First-principles data

## CuInS2 (Ama2, No. 40)
SevenNet-0+D3(BJ) (machine-learned potential) results
heat of formation: -0.52 eV/atom
experiment: CuInS2 (I-42d): formation enthalpy -221.7 kJ/mol